revPBE run on monoclinic tantalum molybdenum carbide Ta5MoC6 [C2/m] finished: calculated E_gap = 0.00 eV
DFT (PBE) run on tetragonal LaAlO3 (lanthanum aluminium oxide) [I4/mcm], (001) plane strained biaxially by +3%, remaining dimensions unchanged finished: ΔE vs. the undeformed cell = 23.15 meV atom⁻¹, half-trace of the in-plane stress tensor (compression negative) = 10.55 GPa
PET-OMAD-S+D3(BJ) (machine-learned potential) run on trigonal ordered AlSe0.75S0.25 [P3m1], ε_biax = +3% in the (0001) plane finished: ΔE vs. the undeformed cell = 13.85 meV atom⁻¹, half-trace of the in-plane stress tensor (compression negative) = 3.117 GPa
PBE+D3(BJ) run on ScIn2P2As [P-6m2] finished: enthalpy of formation = -0.20 eV atom⁻¹
r²SCAN+rVV10 run on ZrVO4 [P-3m1] finished: electronic DOS in a window of about ±0.2 eV centered on the Fermi energy = 0.394 states/eV per atom, spin polarisation near the Fermi level = 100 %, highest spin moment of any atom = 1.171 μB
GW (G0W0@PBE) run on CaC2-type barium dicarbide finished: calculated minimum direct band gap = 4.057 eV
WC run on tetragonal ordered Hf0.75Zr0.25O2 [P-42m] finished: calculated E_gap = 4.33 eV
DFT (r2SCAN) run on wurtzite GaP [P63mc], -2.4% uniaxial strain along [0001] finished: ΔE vs. the undeformed cell = 7.189 meV atom⁻¹, longitudinal stress in uniaxial tension (+) or compression (−) = -4.613 GPa
DFT (PBE) run on MnFePtNi [Pmmm], +1.5% biaxial strain in the (001) plane finished: lattice parameter a = 3.713 Å, lattice constant b = 3.835 Å, unit-cell parameter c = 3.719 Å, mass density = 11.43 g/cm3, ⟨dNN⟩ = 2.628 Å, distance from nickel to the closest atom in its first coordination shell = 2.628 Å
PBE+D3(BJ) run on MgZn3Se4 [Pmm2] finished: enthalpy of formation = -0.72 eV atom⁻¹
DFT (PBEsol) run on Al2ScN3 [P3m1], on the lattice of Al2GaN3 finished: frequency of the lowest Γ-point optical mode (negative values denote imaginary frequencies) = 62.12 cm-1, orientationally averaged electronic relative permittivity εr,∞ = 5.495, long-wavelength index of refraction (isotropic average) = 2.344, linear birefringence (e-ray index minus o-ray index) = -0.025
r²SCAN+rVV10 run on trigonal Cd5MnS5Se [P3m1], pressurized to 0.5 GPa finished: net magnetic moment μ = 0.42 μB per atom
PBE+D3(BJ) run on tetragonal Na3AsS4 (sodium tetrathioarsenate) [P-42_1c], ε_biax = +2.4% in the (100) plane finished: cell volume per atom = 21.5 Å^3/atom
PET-OMAD-S (machine-learned potential) run on monoclinic GeSi3C3Sn [C2], ε_biax = +4.5% in the (001) plane finished: ΔE vs. the undeformed cell = 44.75 meV atom⁻¹, half-trace of the in-plane stress tensor (compression negative) = 10.91 GPa
DFT (PBEsol) run on orthorhombic ordered Mg0.5Zn0.5O [Pmc2_1] finished: cell volume per atom = 11.8 Å^3/atom
rev-vdW-DF2 run on cubic strontium indium tantalum oxide Sr2InTaO6 [Fm-3m] finished: cell volume per atom = 13.9 Å^3/atom [experimental value: volume 13.84 Å³/atom (diffraction)]
DFT (PBE) run on trigonal gold copper chloride AuCuCl2 [P3m1] (remark: without LO-TO splitting) finished: maximum zone-center phonon frequency (no LO-TO splitting) = 283 cm-1
PBE+D3(BJ) run on hexagonal titanium rhenium selenide TiReSe4 [P-6m2] finished: net magnetic moment μ = 0.10 μB per atom
DFT (PBEsol) run on BaPbZr2O6 [Pmm2], -1.6% uniaxial strain along [001] (remark: doubtful) finished: hole conductivity effective mass (directional harmonic mean) = 1.629 m0
GFN1-xTB (tight binding) run on rhombohedral ordered PbS0.25Se0.75 [R-3m], ε_[11-20] = +1%, uniaxial finished: cell volume per atom = 25.3 Å^3/atom
DFT (PBE) run on AuCuSn2 [P-6m2] (remark: without LO-TO splitting) finished: maximum zone-center phonon frequency (no LO-TO splitting) = 208 cm-1
DFT (PBE) run on monoclinic CdZnPBr [Cm] finished: cell volume per atom = 25.2 Å^3/atom
DFT (PBE) run on cubic Si3C5 [P-43m], (001) plane strained biaxially by -2.25%, remaining dimensions unchanged (remark: without LO-TO splitting) finished: maximum zone-center phonon frequency (no LO-TO splitting) = 928 cm-1
DFT (PBEsol) run on tetragonal sodium lanthanum tantalum oxide NaLaTa2O6 [P4/mmm], ε_biax = -2% in the (110) plane finished: cell volume per atom = 12.5 Å^3/atom
DFT (PBE) run on K3NaCu4Mo4N8 [I-4m2], at 3 GPa finished: relative volume variation = -4.365 %
DFT (PBE) run on VPbPCl, 2D sheet (remark: doubtful) finished: electronic DOS in a window of about ±0.2 eV centered on the Fermi energy = 0.342 states/eV per atom
DFT (LDA) run on tetragonal IrCoAl4 intermetallic [P4/mmm] finished: cell volume per atom = 15.4 Å^3/atom
DFT (LDA) run on rhombohedral Er2CuAl3 intermetallic [R-3m], +1.6% strain along [0001], no Poisson relaxation finished: net magnetic moment μ = 0.81 μB per atom
DFT (PBE) run on monoclinic Na4SiGeO6 [Cm] finished: distance from sodium to the closest atom in its first coordination shell = 2.308 Å, longest center-to-vertex distance in the Na coordination polyhedron = 2.656 Å
PBE+U run on orthorhombic Ag2Fe2Si2O7 [Ama2] finished: lattice parameter a = 13.88 Å, lattice constant b = 9.927 Å, unit-cell parameter c = 5.167 Å
PW91 run on KLaHfTiO6 [F-43m] finished: calculated minimum direct band gap = 2.476 eV
DFT (PBEsol) run on Mg2Zn3O5 [R3m], +1.6% biaxial strain in the (0001) plane finished: lattice parameter a = 3.278 Å, unit-cell parameter c = 38.87 Å, mass density = 4.472 g/cm3, ⟨dNN⟩ = 1.979 Å, distance from oxygen to the closest atom in its first coordination shell = 1.976 Å, longest center-to-vertex distance in the O coordination polyhedron = 1.993 Å